Computed values

With HSE06, we obtain for VGe2 [I4/mmm] (+5.4% shear strain between [001] and [110]) a lowest ω_opt(Γ) (< 0 if imaginary) of 168.5 cm⁻¹. With PBEsol, we obtain for GaZnPt [P-62m, hexagonal] a formation enthalpy of -0.48 eV/atom. With MACE-MPA-0 (machine-learned potential), we obtain for NbLiK2O4 [I-4, tetragonal] (remark: doubtful: it relaxed to a cell whose proportions differ from the given one's by over 8%) a volume per atom of 17.6 Å³ per atom. Calculations on ZnRb2F6 [Fm-3m, cubic] (with the lattice vectors of Rb2HgF6) with PBEsol (remark: doubtful: a missing or small moment may come from starting with too little spin, or none) yield a density of states N(E) averaged over approximately E_F ± 0.2 eV of 1.180 states/eV per atom. With r2SCAN, we obtain for TiPTe [Immm, orthorhombic] (with the lattice vectors of TiPSe) a density of states N(E) averaged over approximately E_F ± 0.2 eV of 0.101 states/eV per atom. Calculations on W2TaTiSi2 [Fmm2, orthorhombic] with PBEsol yield a v_L (polycrystal) of 5.759 km/s, a transverse wave speed c_T in a polycrystalline solid of 3.191 km/s and a θ_D from the mean sound velocity of 431.5 K. Calculations on GaInCuAuTe3Se [P1, triclinic] with r2SCAN (remark: doubtful: the gap is so narrow that the bands may be inverted) yield a m_e* of 0.05 m_e. With PBEsol, we obtain for Pt2Cu3 [R-3m] (+1.2% biaxial strain in the (0001) plane) a volume per atom of 13.2 Å³ per atom. Calculations on Ag4Br3I [I-42m, tetragonal] with r2SCAN yield a lattice constant a of 6.331 Å, a c-axis length of 12.64 Å, a density of 5.231 g/cm^3, an average nearest-neighbor distance of 2.727 Å and an average distance between Ag and its 4 nearest neighbours of 2.741 Å. Calculations on BeZnPbSiAs4 [I-4] with MACE-MPA-0 (machine-learned potential) yield an incompressibility of 64 GPa. Calculations on Ag3Pd2Mg3 [P-62m, hexagonal] with PBEsol yield a density of states N(E) averaged over approximately E_F ± 0.2 eV of 0.326 states/eV per atom, a Hill shear modulus of 33.41 GPa, a modulus of elasticity (Hill average) of 89.37 GPa, a c11 of 146.0 GPa, a c12 of 83.85 GPa and a c13 of 62.30 GPa. With vdW-DF-cx, we obtain for SbRuO3 [R3c, rhombohedral] a theoretical E_g of 0.00 eV. Calculations on Al2P [P-3m1, trigonal] with HSE06 yield a volume per atom of 16.8 Å³ per atom. With PET-MAD-S 1.6 (machine-learned potential), we obtain for PdV2SrS8 [P-3, trigonal] an incompressibility of 42 GPa. With PBEsol, we obtain for AuLaOS [Cmme, orthorhombic] a m_e* of 0.30 m_e. Calculations on SrNi3Si2 [P6/mmm] with r2SCAN yield a c-axis resistivity–mean free path product of 7.282 10⁻¹⁶ Ω m². Calculations on Si4GeSn3 [Cm, monoclinic] with SevenNet-l3i5 (machine-learned potential) yield a Hill shear modulus of 25.83 GPa, a modulus of elasticity (Hill average) of 68.23 GPa, a VRH Poisson's ratio of 0.321, a hardness (Vickers, empirical estimate) of 3.900 GPa, a v_L (polycrystal) of 4.752 km/s and a transverse wave speed c_T in a polycrystalline solid of 2.441 km/s. Calculations on ZrSe [P4/nmm, tetragonal] with PBEsol yield a density of states N(E) averaged over approximately E_F ± 0.4 eV of 0.589 states/eV per atom. Calculations on BN [Fmm2, orthorhombic] (sheared by +4.5% between the [100] and [010] axes) with evGW0@r2SCAN yield a theoretical min. direct gap of 6.624 eV. When BN (hexagonal layered, P63/mmc) is measured, the smallest direct gap is 6.36 eV (film, 300 K, photocurrent excitation spectroscopy). Calculations on In2CuTi2Zr [I4/mmm, tetragonal] with PET-OMat-S (machine-learned potential) yield a Hill shear modulus of 38.34 GPa, a modulus of elasticity (Hill average) of 101.6 GPa, a c11 of 138.3 GPa, a c12 of 71.90 GPa, a c13 of 79.25 GPa and a c33 of 131.9 GPa. Calculations on LiGaGeSeS3 [P1] with r2SCAN yield a m_e* of 0.96 m_e. With r2SCAN+rVV10, we obtain for Ge3C [P3m1, trigonal] (-1.6% (10-10) biaxial strain) a volume per atom of 16.8 Å³ per atom. With HSE06, we obtain for PdSiS3 [C2/m, monoclinic] (remark: doubtful: it includes the strain energy of another functional's geometry) a formation enthalpy of -0.67 eV/atom. With rVV10, we obtain for BTeF [Amm2, orthorhombic] (remark: without LO-TO splitting) a maximum zone-center phonon frequency (no LO-TO splitting) of 1231 cm⁻¹. Calculations on Zr2SSeTe2 [P3m1, trigonal] (-0.8% strain applied along the [11-20] axis) with rVV10 (remark: without LO-TO splitting) yield a maximum zone-center phonon frequency (no LO-TO splitting) of 293 cm⁻¹. With HSE12, we obtain for Pd2CaAsP3 [Imm2, orthorhombic] (+2.4% (001) biaxial strain, out-of-plane dimension fixed) an energy relative to the unstrained structure of 14.83 meV per atom and a mean biaxial stress (tension positive) of 4.716 GPa. Calculations on ScCdSbTe [R3m, rhombohedral] with PBEsol yield a lowest ω_opt(Γ) (< 0 if imaginary) of 23.11 cm⁻¹. Calculations on Ca2SnO4 [Pbam] with r2SCAN yield a theoretical E_g of 3.52 eV. As measured, it has a band gap of 5.05 eV. With PBEsol, we obtain for AgRb3I2 [Immm, orthorhombic] (remark: doubtful) a m_e* of 0.66 m_e. With r2SCAN, we obtain for SnGaKS4 [I-4, tetragonal] (+1.5% (001) biaxial strain) an energy relative to the unstrained structure of 1.722 meV per atom and a mean biaxial stress (tension positive) of 0.643 GPa. Calculations on hexagonal ZnTe [P63mc, hexagonal] (+2% (11-20) biaxial strain) with PBEsol+D3(BJ) yield an energy relative to the unstrained structure of 6.115 meV per atom and a mean biaxial stress (tension positive) of 1.773 GPa. Calculations on ZrSr2O3F2 [P4/nmm, tetragonal] (with the lattice vectors of Sr2TiO3F2) with HISS yield a theoretical min. direct gap of 6.708 eV.